Simulation summary

Task: estimate the r²SCAN result for BeCaO₂ (space group P2₁2₁2₁).
Answer: ΔEf -2.9 eV atom⁻¹

Task: estimate the r²SCAN result for Nb₁₁W₅ (space group Pm3̄m).
Answer: magnetic moment per atom 0.0 μB/atom

Q: What does r²SCAN give for orthorhombic CaZrO3 (space group Pnma)?
A: The ΔEf is -3.6 eV atom⁻¹.
In the lab, it shows a formation enthalpy of -1767 kJ/mol (298 K, Kubaschewski's thermochemical tables).

Task: estimate the r²SCAN+rVV10 result for scheelite-type CaMoO₄(1 1 4) surface.
Answer: surface energy σ 0.8 J m-2

Task: estimate the linear response in r²SCAN result for D022 Ga₃Nb.
Answer: electron-phonon coupling constant 0.11

Task: estimate the r²SCAN result for B2 AlCo.
Answer: maximum local moment m_max 0.59 μ_B, magnetization 0.00 T, magnitude of the spin polarization at the Fermi level 0.00 % and energy of the lowest non-ferromagnetic order relative to the ferromagnetic state -21 meV per magnetic atom

Task: estimate the r²SCAN result for BaCu₂Ge (space group Pmmn).
Answer: average volume per atom 22 Å³/atom

Task: estimate the r²SCAN+DMFT at 600 K with a fixed double counting, paramagnetic, with an assumed rate for phonons result for Fe8Co (space group R-3) (double counting: fixed, bands: r2scan, kelvin: 600).
Answer: ρ(T = 600 K) calculated within DMFT 65 micro-ohm cm and Seebeck coefficient S at T = 600 K from dynamical mean-field theory -0.9 μV K⁻¹